Simulation summary

Crystal; Space group; System; Functional; Average volume per atom [Å^3/atom]; experiment
In3GaSe3S; P3m1; at 1 GPa; rVV10; 27.9; -
C3 Si2 Sn1; I-4m2; -; SCAN; 12.0; -
Al1 Ga2 P3; P6_3mc; -; PBEsol; 20.2; -
K2NiF4-type Sr2ZrO4; -; +0.5% uniaxial strain along [110]; PBEsol; 15.2; -
N2 Nb1 V1; Pmm2; +2.25% biaxial strain in the (001) plane; PET-OMat-S (machine-learned potential); 10.3; -
As2 Hf1 Mg1; I-42d; -; PBE; 28.0; -
Al3 Pt1 Ru4 Ti2; R3m; +3% uniaxial strain along [0001]; PET-OMat-S (machine-learned potential); 14.3; -
RuCo3PdSi10; Imm2; -; PBEsol; 13.5; -
As2 Pb1 Si1; R3m; -; revPBE+D3(BJ); 27.3; -
pyrite-type PtP2; -; -; PBEsol; 15.4; volume 15.40 Å³/atom (diffraction)
β-SnSe; -; +1% biaxial strain in the (010) plane; rev-vdW-DF2; 27.3; unstrained SnSe (Fm-3m): volume 27.27 Å³/atom (diffraction)
Al8 C3 Si3; Cm; +2% biaxial strain in the (001) plane; MACE-MPA-0 (machine-learned potential); 15.2; -